Q: What does PBE+D3(BJ) give for monoclinic ordered Bi2Se0.5Te2.5 (P2/m, no. 10)?
A: The unit-cell edge length a is 7.496 Å, the b lattice parameter is 4.330 Å, the c-axis length is 10.40 Å, the density is 7.857 g/cm3, the mean distance to the closest neighbouring atom is 3.068 Å and the ∠(a, c) of the conventional cell is 103.4 deg.

Task: estimate the GGA-PBEsol result for hexagonal N1 Ta1 (P-62m, no. 189).
Answer: unit-cell edge length a 5.186 Å, c-axis length 2.896 Å, density 14.40 g/cm3, mean distance to the closest neighbouring atom 2.078 Å and shortest interatomic distance 2.039 Å
In the lab, it shows a = 5.185, c = 2.908 Å (ε, hexagonal, powder, Debye-Scherrer X-ray diffraction) and a density of 14.36 g/cm³ (hexagonal, theoretical (X-ray) density).

Task: estimate the GGA-PBEsol result for Cu2Sb-type MnAlGe.
Answer: unit-cell edge length a 3.847 Å, c-axis length 5.835 Å, density 5.944 g/cm3, mean distance to the closest neighbouring atom 2.507 Å and shortest interatomic distance 2.504 Å
When MnAlGe (P4/nmm) is measured, a = 3.91, c = 5.943 Å (tetragonal, X-ray diffraction) and the density is 5.65 g/cm³ (tetragonal).

Q: What does GGA-PBE give for the Ga_Si defect (next to 6 Co, 1 Rh and 6 Si) in rhombohedral Co3 Rh1 Si4 (R3, no. 146) (1/16 substitution)?
A: The unit-cell edge length a is 6.377 Å, the c-axis length is 7.913 Å, the average nearest-neighbor distance at the 13-coordinate dopant site is 2.641 Å and the relative change in mean atomic volume is 0.846 %.

Task: estimate the PBE+D3(BJ) result for the Te_Se defect in trigonal Se (1/27 substitution).
Answer: unit-cell edge length a 4.075 Å, c-axis length 5.168 Å, average nearest-neighbor distance at the 2-coordinate dopant site 2.632 Å and relative change in mean atomic volume 1.339 %

Q: What does PBE+D3(BJ) give for monoclinic As2 Se3 (C2/m, no. 12)?
A: The unit-cell edge length a is 13.24 Å, the b lattice parameter is 3.749 Å, the c-axis length is 9.278 Å, the density is 5.607 g/cm3, the mean distance to the closest neighbouring atom is 2.533 Å and the ∠(a, c) of the conventional cell is 96.02 deg.
When it is measured, a = 13.37, b = 3.73, c = 9.31 Å (powder, diffraction, on the paper's own axes). When As2 Se3 (amorphous, glass) is measured, the density is 4.69 g/cm³.

Task: estimate the GGA-PBE result for full-Heusler NbFe2Al (Fm-3m, no. 225).
Answer: unit-cell edge length a 5.919 Å, density 7.417 g/cm3, mean distance to the closest neighbouring atom 2.563 Å and shortest interatomic distance 2.563 Å

Task: estimate the GGA-PBEsol result for monoclinic Ge2 Mo1 Si4 W2 (Cm, no. 8).
Answer: unit-cell edge length a 8.563 Å, b lattice parameter 3.231 Å and c-axis length 9.725 Å

Q: What does GGA-PBE give for rhombohedral ordered AlP0.75As0.25 (R3m, no. 160)?
A: The unit-cell edge length a is 3.932 Å, the c-axis length is 38.54 Å, the density is 2.662 g/cm3, the mean distance to the closest neighbouring atom is 2.393 Å and the shortest interatomic distance is 2.383 Å.

Q: What does r²SCAN give for the O_N defect in In1 N1 (12.5% O substitution)?
A: The unit-cell edge length a is 3.562 Å, the c-axis length is 5.770 Å, the average nearest-neighbor distance at the 4-coordinate dopant site is 2.225 Å and the relative change in mean atomic volume is 1.355 %.

Task: estimate the r²SCAN result for Ge substituting for In in a sheet of InGa3Se4 (1 in 4).
Answer: unit-cell edge length a 3.828 Å, b lattice parameter 6.668 Å, thickness between the outermost atoms 5.061 Å, average nearest-neighbor distance at the 4-coordinate dopant site 2.519 Å and relative change in area per atom 0.219 %

Q: What does r²SCAN give for the B_C defect (site 1 of 2) in tetragonal C3 Ge1 Pb4 (P-4m2, no. 115) (8.33% B substitution)?
A: The unit-cell edge length a is 3.871 Å, the c-axis length is 11.64 Å, the average nearest-neighbor distance at the 4-coordinate dopant site is 2.340 Å and the relative change in mean atomic volume is -0.098 %.

Q: What does GGA-PBEsol give for orthorhombic Co3 Pt1 Si4 (Amm2, no. 38)?
A: The unit-cell edge length a is 3.434 Å, the b lattice parameter is 5.650 Å and the c-axis length is 9.689 Å.

Q: What does GGA-PBEsol give for the B_C defect in tetragonal C1 Si5 (I-4m2, no. 119) (1/5 substitution)?
A: The unit-cell edge length a is 3.562 Å, the c-axis length is 15.62 Å, the average nearest-neighbor distance at the 4-coordinate dopant site is 2.112 Å and the relative change in mean atomic volume is 0.937 %.

Q: What does GGA-PBEsol give for monoclinic Al9 Pt2 (P21/c, no. 14)?
A: The unit-cell edge length a is 6.382 Å, the b lattice parameter is 6.363 Å, the c-axis length is 8.892 Å, the density is 5.863 g/cm3, the mean distance to the closest neighbouring atom is 2.553 Å and the ∠(a, c) of the conventional cell is 96.85 deg.

Q: What does GGA-PBE give for cubic In2 Mn2 O7 (Fd-3m, no. 227)?
A: The unit-cell edge length a is 9.815 Å.
When it is measured, a = 9.717 Å.

Task: estimate the GGA-PBEsol result for cubic F4 In1 Ti1 (P-43m, no. 215).
Answer: unit-cell edge length a 5.091 Å

Task: estimate the GGA-PBE result for P substituting for S in Co3Sn2S2 (R-3m) (1 in 8).
Answer: unit-cell edge length a 5.363 Å, c-axis length 13.23 Å, average nearest-neighbor distance at the 3-coordinate dopant site 2.174 Å and relative change in mean atomic volume -0.380 %

Q: What does GGA-PBE give for the C_N defect (next to 1 In and 5 Sc) in monoclinic In1 N3 Sc2 (C2/m, no. 12) (16.7% C substitution)?
A: The unit-cell edge length a is 16.96 Å, the b lattice parameter is 3.266 Å, the c-axis length is 5.609 Å, the average nearest-neighbor distance at the 6-coordinate dopant site is 2.317 Å and the relative change in mean atomic volume is 1.960 %.

Q: What does GGA-PBEsol give for the As_P defect (next to 4 Ga) in tetragonal ordered Ga0.75Al0.25P (P-4m2, no. 115) (1/16 substitution)?
A: The unit-cell edge length a is 3.864 Å, the c-axis length is 10.90 Å, the average nearest-neighbor distance at the 4-coordinate dopant site is 2.422 Å and the relative change in mean atomic volume is 0.764 %.

Task: estimate the r²SCAN result for rhombohedral Au1 Cu1 Sn2 (R3, no. 146).
Answer: unit-cell edge length a 7.402 Å, c-axis length 15.83 Å, density 9.906 g/cm3, mean distance to the closest neighbouring atom 2.651 Å and average distance between Au and its 8 nearest neighbours 2.794 Å

Task: estimate the GGA-PBEsol result for hexagonal C3 V2 W1 (P-62c, no. 190).
Answer: unit-cell edge length a 4.919 Å, c-axis length 5.442 Å, density 9.369 g/cm3, mean distance to the closest neighbouring atom 2.126 Å and average distance between W and its 6 nearest neighbours 2.136 Å

Task: estimate the GGA-PBE result for the Ru_Ir defect in double perovskite Ba2CaIrO6 (1/4 substitution) (remark: not the ground state).
Answer: unit-cell edge length a 8.455 Å, average nearest-neighbor distance at the 6-coordinate dopant site 1.938 Å and relative change in mean atomic volume -0.420 %

Task: estimate the r²SCAN result for orthorhombic Nb1 O4 Ti1 (Imm2, no. 44).
Answer: unit-cell edge length a 3.913 Å, b lattice parameter 6.115 Å and c-axis length 9.103 Å